Calculated properties

r2SCAN+rVV10 gives HgCdS2 (space group P3m1) a V/N of 25 Å^3/atom.
r2SCAN gives Ti<sub>2</sub>Mn<sub>4</sub>Al<sub>3</sub> (space group P-3m1) a V/N of 14 Å^3/atom.
PBEsol gives T2-V<sub>5</sub>SiB<sub>2</sub> a V/N of 11 Å^3/atom. In the lab, it shows a volume of 11.38 Å³/atom (diffraction).
HSE06 predicts that CaSi<sub>2</sub>O<sub>5</sub> (space group Pbam) has a V/N of 10 Å^3/atom. Experiment gives CaSi2O5 (C2/c) a volume of 10.00 Å³/atom (diffraction).
HSEsol predicts that Ge(TeO<sub>3</sub>)<sub>2</sub> (space group P2<sub>1</sub>/c) has a V/N of 15 Å^3/atom. When it is measured, the volume is 14.81 Å³/atom (293 K, diffraction).
r2SCAN gives Cu4GeO4 (space group P42/n) a V/N of 12 Å^3/atom.
r2SCAN predicts that NaCaTiTaO<sub>6</sub> (space group Pc) has a V/N of 11 Å^3/atom.
r2SCAN+rVV10 gives PtS<sub>2</sub> (space group R-3m) a V/N of 20 Å^3/atom. When PtS2 (P-3m1) is measured, the volume is 18.26 Å³/atom (diffraction).